compound & space group & system & lab value & theory & calculated minimum direct band gap [eV] \\
\hline
Mg$_{2}$CdZnO$_{4}$ & P4/mmm & +1.5% (001) biaxial strain & - & HSE06 & 3.770 \\
cubic CsSnBr3 & Pm-3m & +2.4% biaxial strain in the (111) plane, other dimensions held & - & PBEsol & 0.402 \\
cooperite (platinum monosulfide) & - & -2% (001) biaxial strain & unstrained PtS (P42/mmc): band gap = 0.64 eV (thermal gap) & GW (G0W0 from PBE) & 0.952 \\
silicon diselenide & I$\bar{4}$2d & cell parameters taken from GeSe$_{2}$ & - & PBE0@PBE & 4.125 \\
cadmium sulphide & P6$_{3}$mc & under 4.5 GPa & CdS (sphalerite, F-43m) at ambient pressure: band gap = 2.42 eV (298 K) & PBE & 1.210 \\
Mg$_{2}$TlAlI$_{8}$ & Cmmm & - & - & PBEsol & 1.006 \\
YTaO4 & C2/m & -3% uniaxial strain along [100], other dimensions held & unstrained YTaO4 (C2/c): optical gap = 5.0 eV (single crystal, absorption edge from Tauc plots of polarized transmittance) & PBE & 4.275 \\
Mo$_{2}$S$_{3}$Se & P2$_{1}$/m & -2.4% (001) biaxial strain & - & r2SCAN+D3(BJ) & 1.421 \\
wurtzite SiGe & P6$_{3}$mc & - & - & PBE & 0.393 \\
YSc4GaN6 & Cmmm & +1.6% biaxial strain in the (010) plane & - & HSE03 & 1.305 \\
Hf$_{3}$ZrS$_{5}$Se$_{3}$ & Pm & +4.5% axial strain along [100] at fixed cross-section & - & HSE06 & 1.308 \\
InGaN2 & P3m1 & -0.5% uniaxial strain along [11-20] & In0.5Ga0.5N (alloy, wurtzite, P63mc): band gap = 1.75 eV (film, 295 K, optical absorption) & HSE06@PBE & 1.343 \\
sodium niobium oxide & R3m & +2.4% (0001) biaxial strain & unstrained NaNbO3 (Pbcm): smallest direct gap = 4.45 eV (295 K, spectroscopic ellipsometry) & PBE0 & 5.665 \\
Ge$_{4}$SSe$_{3}$ & Pm & under 2 GPa & - & B3LYP & 1.929 \\
LaGaTe$_{3}$ & P3m1 & - & - & B3PW91 & 0.996 \\
SrLa$_{2}$HfO$_{6}$ & P2$_{1}$/c & - & - & r2SCAN & 5.194 \\
YAgO$_{2}$ & P6$_{3}$/mmc & +2.4% (0001) biaxial strain & - & HSE06@PBE & 4.255 \\
gamma-cuprous bromide & F$\bar{4}$3m & - & band gap = 3.05 eV (zinc blende, 298 K) & GW (G0W0 from PBEsol) & 1.187 \\
bismuth oxysulfide & I4/mmm & cell parameters taken from Bi$_{2}$O$_{2}$Se & - & PBEsol & 1.497 \\
LiBeP & P4/nmm & - & - & PW91 & 1.635 \\
AlBNP & P-6m2 & +1.5% biaxial strain in the (0001) plane & - & PBE+D3(BJ) & 0.860 \\
Ti2Si2N4SO & Cm & - & - & PBEsol & 2.075 \\
InNbS$_{4}$ & I$\bar{4}$ & - & - & r2SCAN+D3(BJ) & 1.559 \\
cubic ZrO2 & Fm-3m & - & ZrO2 (monoclinic, P21/c): smallest direct gap = 5.3 eV (electron energy loss spectroscopy) & GW (G0W0 from PBE) & 5.196 \\
cubic perovskite PZO & - & - & - & PBE & 2.435 \\
WSeTe & - & sheet, biaxially strained in plane by +2.4% & - & r2SCAN & 1.175 \\
CdHgTe$_{2}$ & R3m & - & - & B3PW91 & 0.530 \\
Zn$_{2}$SSe & Cm & +0.5% (100) biaxial strain & - & PBEsol & 1.549 \\
CuAgB$_{2}$H$_{8}$ & P3m1 & - & - & PBEsol & 2.517 \\
BiSbSeTe2 & P21/m & +2.4% biaxial strain in the (010) plane, other dimensions held & - & r2SCAN+D4 & 0.537 \\
rutile (titania) & - & - & smallest direct gap = 3.2 eV (rutile) & PBE & 1.858 \\
CsNaPb$_{2}$F$_{6}$ & R3 & - & - & HSE06@PBE & 5.108 \\